Computed values

According to HSE06, ZnAg2SiTe2S2 [C2] has a calculated minimum direct energy gap of 1.64 eV, a density of 5.18 g/cc and a signed distance to the hull of all other phases (positive above) of 98 meV per atom. At the r2SCAN+rVV10, without spin-orbit coupling, over all directions level, Y2MoO3(SeO3)3 [P-1] shows an effective mass of electrons of 8.10 mₑ. At the r²SCAN level, the GaGeO3(11-23) surface [P-31m] shows a surface energy σ of 1.15 J/m2. According to r2SCAN+rVV10, AgInTe2 [I-42d] has a cell volume per atom of 33.5 Å³ per atom. Measurements on it find a volume of 33.02 Å³/atom (diffraction). According to r²SCAN, AlAg2BSe4 [I-4] has a lattice thermal conductivity along the a axis at 300 K from the Boltzmann transport equation with r2SCAN of 0.79 W/mK, a phonon thermal conductivity along b at 300 K from r²SCAN Boltzmann transport calculations of 0.79 W/mK, a c-axis phonon thermal conductivity κ_ph at T = 300 K (Boltzmann transport equation, r²SCAN meta-GGA) of 0.59 W/mK, a r2SCAN BTE mean free path Λ_50 at 50% thermal conductivity accumulation at 300 K of 4.1 nm, a mean κ_lat at 300 K with no phonon–isotope scattering (r2SCAN phonon BTE) of 0.73 W/mK and a fractional four-phonon contribution to the inverse lifetime of heat-carrying phonons at 300 K from Boltzmann transport theory at the r2SCAN level of 26.5 %. At the rev-vdW-DF2 level, Bi3NaO4Cl2 [Amm2] shows a density of 7.01 g/cc and a signed distance to the hull of all other phases (positive above) of -5 meV per atom. According to r2SCAN+rVV10, K2Mo2O7 [P-1] has a magnetic moment per atom of 0.00 μB per atom. According to Meep, on r2SCAN, hexagonal MnPtGa [P63/mmc] has an extinction ratio of the wire grid at 365 nm of 24.6 dB and a transmittance of the wire-grid polariser at a wavelength of 365 nm of 65 %. At the r²SCAN level, the Pd5B(010) surface [P21/c] shows an E_vac − E_F of 5.01 eV. At the r2SCAN+rVV10 level, the Y3CSb(100) surface [P4/mbm] shows an E_vac − E_F of 2.84 eV. At the r²SCAN level, Al4GeO8 [C2/m] shows a lattice thermal conductivity along the a axis at 300 K from the Boltzmann transport equation with r2SCAN of 16.35 W/mK, a phonon thermal conductivity along b at 300 K from r²SCAN Boltzmann transport calculations of 41.37 W/mK, a c-axis phonon thermal conductivity κ_ph at T = 300 K (Boltzmann transport equation, r²SCAN meta-GGA) of 20.23 W/mK, a r2SCAN BTE mean free path Λ_50 at 50% thermal conductivity accumulation at 300 K of 50.9 nm, a mean κ_lat at 300 K with no phonon–isotope scattering (r2SCAN phonon BTE) of 27.35 W/mK and a fractional four-phonon contribution to the inverse lifetime of heat-carrying phonons at 300 K from Boltzmann transport theory at the r2SCAN level of 2.6 %. At the r2SCAN+rVV10 level, AlHo2S [R-3m] shows a shear modulus G of 44 GPa and a Young modulus of 111 GPa. At the r²SCAN level, brownmillerite-type Al2Ca2O5 shows an ε_∞ of 3.21, a minimum optical phonon frequency at q = 0 of 162 cm^-1 and a highest zone-centre phonon wavenumber with the longitudinal-optical (LO) correction of 901 cm^-1. At the r2SCAN, for the best-conducting or the mean polarisation level, FeB-type TiSi [Pnma] (remark: above a zero of ε1 at 0.28 eV that is too damped to count) shows an energy ħω_pl of the lowest plasma resonance (highest-conductivity or mean polarisation) of 18.93 eV. At the HSE06 level, CdSeO3 [Pnma] shows a calculated minimum direct energy gap of 4.91 eV. According to r²SCAN, InNi2Zr2 [P4/mbm] has a degree of current spin polarization (negative when minority-spin dominated) of 0.00 %, a minimum plasma frequency over all directions of 2.38 eV, a maximum plasma frequency over all directions of 4.98 eV, a resistivity × mean free path (ρλ) of 16.1 10⁻¹⁶ Ω m², a ρλ along the best axis of 8.3 10⁻¹⁶ Ω m² and a worst-axis ρλ product of 30.3 10⁻¹⁶ Ω m². According to r²SCAN, the Co2FeMn(310) surface [P4/mmm] has a surface energy σ of 2.72 J/m2. At the HSE06 level, SrFeSbO5 [Pbam] shows a calculated VBM–CBM gap of 3.03 eV. According to r²SCAN, InAu3 [Pmmn] has a ΔH_f of -0.14 eV/atom. At the r²SCAN level, the SnIn2Fe8(40-1) surface [C2/m] shows an E_vac − E_F of 4.26 eV. According to an optimally tuned hybrid with spin-orbit coupling, Sr6HfSe8 [Fm-3m] has a calculated VBM–CBM gap of 3.67 eV. According to r2SCAN+U, Zn3Mo2O8(TeO3) [C2/m] has a bulk elastic modulus of 98 GPa. According to r2SCAN+U, FeCuNa2O4 [P2/m] has a Λ_50 (r2SCAN+U phonon BTE, 300 K) of 23.2 nm and a four-phonon contribution to the total scattering rate of heat-carrying phonons at 300 K (BTE, r2SCAN+U) of 6.0 %. At the r2SCAN+rVV10 level, In2Sc3Se6 [C2/m] shows a ΔH_f of -1.46 eV/atom.